Calculated properties

cubic ReO₃ was studied in DFT-PBE (remark: doubtful), where its density of states within about 0.2 eV of the Fermi energy equals 0.224 states/eV per atom.
Within DFT-PBE, SnWS2Te2 [P3m1] is found to have a density of states within about 0.2 eV of the Fermi energy of 0.564 states/eV per atom.
Within TPSS, VMo₂Si₆ [Fmmm] (ε_biax = +3% in the (100) plane) is found to have a density of states within about 0.2 eV of the Fermi energy of 0.360 states/eV per atom.
Within PW91, CdAl₂CSi [P3m1] (3 GPa) (remark: doubtful) is found to have a density of states within about 0.2 eV of the Fermi energy of 0.382 states/eV per atom.
ordered Ta₀.₂₅Nb₀.₇₅C [C2/m] (4.5 GPa) was studied in DFT-r2SCAN, where its density of states within about 0.2 eV of the Fermi energy equals 0.342 states/eV per atom.
Within r2SCAN+rVV10, ordered PtS₀.₅Se₀.₅ [P6̄m2] (at the lattice parameters of Ni₂SSe) is found to have a density of states within about 0.2 eV of the Fermi energy of 0.401 states/eV per atom.
HfTe₂ [P3̄m1] (ε_biax = +3.6% in the (0001) plane) was studied in DFT-PBE, where its density of states within about 0.2 eV of the Fermi energy equals 0.232 states/eV per atom and its mean magnitude of the group velocity on the Fermi surface equals 4.039 10⁵ m/s.
Within DFT-PBE, gamma-Ni is found to have a density of states within about 0.2 eV of the Fermi energy of 1.743 states/eV per atom, a mean magnitude of the group velocity on the Fermi surface of 2.737 10⁵ m/s, a spin polarization around the Fermi energy of -80.39 % and a maximum atom-resolved spin moment of 0.676 μ_B. When Ni (Fm-3m) is measured, the ordered moment is 0.6 μB (for Ni, reduced to saturation at 0 K).
Within BLYP, SiC [R3m] (9 GPa) is found to have a density of states within about 0.2 eV of the Fermi energy of 0.138 states/eV per atom.
Within DFT-PBEsol, ordered NiGa₀.₅Al₀.₅ [Fm3̄m] is found to have a density of states within about 0.2 eV of the Fermi energy of 0.421 states/eV per atom and a mean magnitude of the group velocity on the Fermi surface of 7.233 10⁵ m/s.
θ-CuGa₂ [P4/mmm] (ε_biax = +3% in the (001) plane) was studied in DFT-r2SCAN, where its density of states within about 0.2 eV of the Fermi energy equals 0.283 states/eV per atom and its direction-averaged in-plane stress σip (positive for tension) equals 3.567 GPa.
Ta₃V₃GaGe [R3] (5 GPa) was studied in DFT-PBE, where its density of states within about 0.2 eV of the Fermi energy equals 1.475 states/eV per atom.
TaSbS5 [I4mm] was studied in DFT-r2SCAN, where its density of states within about 0.2 eV of the Fermi energy equals 0.443 states/eV per atom.
PdNiZn₂ [Pmmm] (+1.2% shear, axes [100] and [001]) was studied in optB86b-vdW, where its density of states within about 0.2 eV of the Fermi energy equals 0.276 states/eV per atom, its mean magnitude of the group velocity on the Fermi surface equals 8.055 10⁵ m/s, its strain energy per atom equals 0.268 meV atom⁻¹ and its shear stress component equals 0.598 GPa.
TaS₂ [R3̄m] was studied in LDA (VWN), where its density of states within about 0.2 eV of the Fermi energy equals 0.499 states/eV per atom and its mean magnitude of the group velocity on the Fermi surface equals 5.197 10⁵ m/s.
Ru2CuNi [Pmmm] was studied in DFT-PBEsol, where its density of states within about 0.2 eV of the Fermi energy equals 1.157 states/eV per atom and its mean magnitude of the group velocity on the Fermi surface equals 3.348 10⁵ m/s.